Simulation summary

We ran r2SCAN meta-GGA on AgBiS (Pnma) and found that its average volume per atom is 28 Å³/atom.
When fluorite-type PtIn2 (-2.4% equibiaxial strain in (111)) is calculated with DFT (PBEsol), the average volume per atom is 21 Å³/atom. As measured, unstrained PtIn2 (Fm-3m) has a volume of 21.37 Å³/atom (diffraction).
When CsCuSe (Cmcm) (+2.4% uniaxial strain along [100]) is calculated with DFT-LDA, the average volume per atom is 34 Å³/atom.
We ran DFT-LDA on SrSc2TiO6 (P-3m1) and found that its average volume per atom is 12 Å³/atom.
When TaPt8 (I4/mmm) is calculated with GFN1-xTB (tight binding), the average volume per atom is 17 Å³/atom.
When CdZnHg2SeTe3 (Cm) is calculated with HISS, the average volume per atom is 31 Å³/atom.
When Fr2MnCdBrCl5 (Cm) is calculated with r²SCAN+rVV10, the average volume per atom is 30 Å³/atom.
When K2TlVSe4 (I-42m) (at 1 GPa) is calculated with PET-OMat-S+D3(BJ) (machine-learned potential), the average volume per atom is 28 Å³/atom.
We ran DFT-LDA on InIBr2 (Cm) and found that its average volume per atom is 33 Å³/atom.
We ran HISS on Zr2TiCu (P4/mmm) and found that its average volume per atom is 19 Å³/atom.
When Pt5SnSi (P4/mmm) is calculated with HSE06 hybrid DFT, the average volume per atom is 16 Å³/atom.
When Ta4Mo3 (R-3m) is calculated with MACE-MPA-0 (machine-learned potential), the average volume per atom is 17 Å³/atom.
We ran r²SCAN+rVV10 on hcp In and found that its average volume per atom is 26 Å³/atom. Experimentally, In (I4/mmm) has a volume of 26.14 Å³/atom (diffraction).
We ran GFN1-xTB (tight binding) on Ga3AlAs4 (P3m1) and found that its average volume per atom is 23 Å³/atom.
We ran DFT-LDA on TiPtAg (I4mm) and found that its average volume per atom is 15 Å³/atom.
We ran PET-MAD-S 1.6 (machine-learned potential) on SrAu2GaSn (I-4m2) and found that its average volume per atom is 24 Å³/atom.